compound; space group; system; observed; functional; remark; result
ScVSi2; #31; biaxial ε∥ = -1%, (001) plane; -; DFT (PBE); -; "E_strain 2.809 meV/atom; mean in-plane stress (negative in compression) -2.842 GPa"
WMoSe4; -; sheet; -; HSEsol; -; E_vac − E_VBM 5.67 eV
YSc4AlN6; Pm; +2.4% shear strain between [001] and [010]; -; PET-MAD-S 1.6 (machine-learned potential); -; "E_strain 2.796 meV/atom; shear stress τ 3.305 GPa"
ordered MgS0.25Te0.75; #115; -; -; PET-OMat-S (machine-learned potential); -; volume 31.2 Å³ per atom
InAlCdO4; #160; -; -; SevenNet-l3i5 (machine-learned potential); -; "single-crystal elastic constant C44 26.83 GPa; isotropic Poisson ratio (VRH) 0.380; aggregate compressional wave velocity VP 5.853 km s⁻¹; transverse elastic wave velocity in the polycrystal 2.577 km s⁻¹; ΘD (elastic) 371.0 K"
WPdGe; P-62m; -; -; MACE-MPA-0 (machine-learned potential); -; "G_VRH 65.75 GPa; Hill-averaged Young's modulus 181.7 GPa; single-crystal elastic constant C11 327.4 GPa; single-crystal elastic constant C12 201.7 GPa; single-crystal elastic constant C13 238.2 GPa; single-crystal elastic constant C33 287.2 GPa"
CsPbI2Br; #47; initialized in the P21/m phase; CsPbI2Br (P21/m): volume = 48.16 Å³/atom (295 K, diffraction); PET-OMAD-S (machine-learned potential); -; volume 43.7 Å³ per atom
Ti3SiO8; #10; biaxial ε∥ = -1.2%, (001) plane; -; DFT (PBEsol); doubtful; effective mass of electrons 0.96 mₑ